* CuSbTe3 in P2_1/m, no. 11: r²SCAN+rVV10 cell volume per atom 28.5 Å³ per atom
* Cs2EuMgSb2 in P-4m2: r²SCAN+rVV10 cell volume per atom 40.4 Å³ per atom
* CuO14S2Te2Yb2 in P-1, no. 2: r²SCAN+U cell volume per atom 14.1 Å³ per atom [lab value: volume = 13.93 Å³/atom (100 K, diffraction)]
* Cu2Au2Zn7 in C2/m: DFT-r2SCAN cell volume per atom 14.4 Å³ per atom
* ordered CaAs0.5P0.5 in P3m1, no. 156: r²SCAN+rVV10 cell volume per atom 24.9 Å³ per atom
* GaReSi in P4/nmm, no. 129: DFT-r2SCAN cell volume per atom 13.6 Å³ per atom
* CaCl9Cs3Hg2 in P-3m1, no. 164: r²SCAN+rVV10 cell volume per atom 29.9 Å³ per atom
* PdSc3Zn2 in P-3m1, no. 164: DFT-r2SCAN cell volume per atom 18.2 Å³ per atom